DFT results

1. GeS (germanium monosulfide) (P3m1, trigonal), 2D sheet, 1-layer slab: r2SCAN+rVV10 cleavage energy 0.26 J/m2
2. ordered Mg0.375Zn0.625O (Fmm2, orthorhombic), Cu_{Mg} (site 2 of 2), sublattice concentration 1/6: r2SCAN+D3(BJ) total spin moment ms of the cell 1 μB, highest spin magnetic moment among all atomic sites 0.667 μB
3. SrRuO3 (SRO) (Imma, orthorhombic): OFR2 total magnetic moment per atom 0.39 Bohr magnetons per atom; vs lab value: SrRuO3 (orthorhombic distorted perovskite (GdFeO3 type), Pnma): saturation moment per atom 0.28 μB (high-field magnetization)
4. EuAl2Ge2 (P-3m1): DFT (r2SCAN) total magnetic moment per atom 1.39 Bohr magnetons per atom; vs lab value: saturation moment per atom 1.4 μB (trigonal CaAl2Si2-type, single crystal, 2 K, isothermal magnetization)